DFT results

HSE06 run on orthorhombic Mg3NbO4 (space group Cmmm) (remark: doubtful: a missing or small moment may come from starting with too little spin, or none) finished: computed energy gap = 0.0 eV
HSE06 run on triclinic Ir4Al5 (space group P-1) finished: computed energy gap = 0.0 eV
LDA run on orthorhombic tridymite (silica) (space group C2221) finished: computed energy gap = 5.4 eV [measured: SiO2 (hexagonal, P3121): band gap = 8.9 eV (direct)]
HSEsol run on rhombohedral AcCd2BiO6 (space group R3), biaxially strained by -3.6% in the (0001) plane finished: computed energy gap = 2.3 eV
HSE12 run on trigonal InSnO3 (space group P-31m), biaxially strained by -2.4% in the (0001) plane finished: computed energy gap = 2.8 eV
HSE06 run on beta-BBO (BBO) finished: computed energy gap = 6.6 eV [measured: band gap = 6.43 eV (β, single crystal, 298 K, direct)]
optB88-vdW run on MgLu2SiO6 (space group R-3) finished: computed energy gap = 5.3 eV
AM05 run on AlGa3N4 (space group Amm2), on the lattice of AlIn3N4 finished: computed energy gap = 0.9 eV [measured: Al0.25Ga0.75N (alloy, amorphous): optical gap = 4.1 eV (film, from transmission cutoff near 300 nm, UV-visible transmission)]
AM05 run on rhombohedral Ta7Pt6 (space group R-3m) finished: computed energy gap = 0.0 eV
B3PW91 run on InN (space group P42/mnm), -1% biaxial strain in the (001) plane finished: computed energy gap = 1.1 eV [measured: unstrained InN (phase not stated): band gap = 0.7 eV (typical value)]
TASK run on hexagonal SrNiO3 (space group P63/mmc) finished: computed energy gap = 1.7 eV
HSE06 run on orthorhombic Ba2MnSe4 (space group Fmmm), -2% axial strain in the [100] direction (remark: not the ground state) finished: computed energy gap = 0.0 eV
TM run on tetragonal CrPt3 (space group I4/mmm), moments aligned ↑↑↓↓ finished: computed energy gap = 0.0 eV
DD-r2SCANH run on trigonal Ca2TeF2 (space group P-3m1) finished: computed energy gap = 3.3 eV
sX-LDA run on tetragonal Ca3PbSe4 (space group P4/mmm) finished: computed energy gap = 1.4 eV
HSE06 run on GaY3N4 (space group Imm2) finished: computed energy gap = 1.5 eV
HSE06+D3 run on orthorhombic sulfur dioxide (space group Aea2), at p = 2 GPa finished: computed energy gap = 4.1 eV
r2SCAN+D3(BJ) run on trigonal WSSe (space group P-3m1) finished: computed energy gap = 1.0 eV [measured: WSSe (P3m1): optical gap = 1.84 eV (film, 1 layer, photoluminescence band centre)]
HSEsol run on rhombohedral Cd3HgSTe3 (space group R3m), at the lattice parameters of Pb3HgSTe3 (remark: doubtful: a control may not isolate what it is meant to, or may not be quite as described) finished: computed energy gap = 0.0 eV
HSE12 run on MAX-phase V2GaC, (0001)-plane biaxial strain: +2%, cell clamped out of plane finished: computed energy gap = 0.0 eV
PBEsol run on FeCo7 (space group Fm-3m), -2% biaxial strain in the (001) plane finished: computed energy gap = 0.0 eV
TASK run on monoclinic CsZn2I5 (space group C2) finished: computed energy gap = 4.9 eV
PBEsol run on tetragonal BaCuSeF (space group P4/nmm) finished: computed energy gap = 1.3 eV [measured: band gap = 3.0 eV (optical measurement)]
evGW0@r2SCAN run on monoclinic Ge4SeTe3 (space group Pm), -0.8% axial strain in the [100] direction finished: computed energy gap = 0.3 eV